Computed values

At the r2SCAN+SOC level, NbMoCdC (space group P3̄m1, #164) (remark: doubtful: it includes the strain energy of another functional's geometry) shows a formation energy from the elements of -0.2 eV/atom.

According to TASK, Mg4MnCd3S4Te4 (space group Cm) (+4.5% uniaxial strain along [010]) has a magnetization M of 0.3 μ_B/atom.

At the TPSS level, Ba₃IrO₆ (space group Fm3̄m, #225) shows a magnetization M of 0.3 μ_B/atom.

According to LDA, cubic rubidium cadmium fluoride has a median photon energy of the optical transitions of 12.74 eV.

At the HSE06 level, delafossite ScCuO₂ (space group R3̄m, #166) (+3% (0001) biaxial strain) (remark: doubtful) shows a hole effective mass (harmonic mean over directions) of 3.244 m_e.

At the PBEsol+SOC level, Ca₅Au₄Mg (space group P4/mmm, #123) (uniaxial strain ε = +2.4% along [001]) shows a DOS near EF (about ±0.2 eV) of 0.569 states/eV per atom.

At the PBEsol level, NbCo₄Ti₅ (space group P4/mmm, #123) shows a magnetization M of 0.1 μ_B/atom.

According to r2SCAN, PbCdSe2 (space group P3m1) has a hole effective mass (harmonic mean over directions) of 1.059 m_e.

At the r2SCAN+D3(BJ) level, tetraphosphorus nonasulfide (space group P2₁/c, #14) (+2% strain along the [100] axis, no transverse cell relaxation) (remark: doubtful) shows a hole effective mass (harmonic mean over directions) of 3.005 m_e.

At the MS-PBEl level, Co₅Al (space group P6̄2m, #189) (biaxially strained by +2% in the (0001) plane, cell otherwise fixed) shows a DOS near EF (about ±0.2 eV) of 0.788 states/eV per atom, a DOS spin polarization near EF of -56.75 % and a largest single-site spin moment (m_max) of 1.697 μB.

According to PET-OMAD-S (machine-learned potential), ε-Cu3Sn (space group Pmmn) has a volume per atom of 14 Å³/atom. Experimentally, it has a volume of 14.05 Å³/atom (diffraction).

According to LDA, C₂N₂Se (space group Cmce, #64) (at 8 GPa) has a computed minimum vertical band gap of 2.134 eV.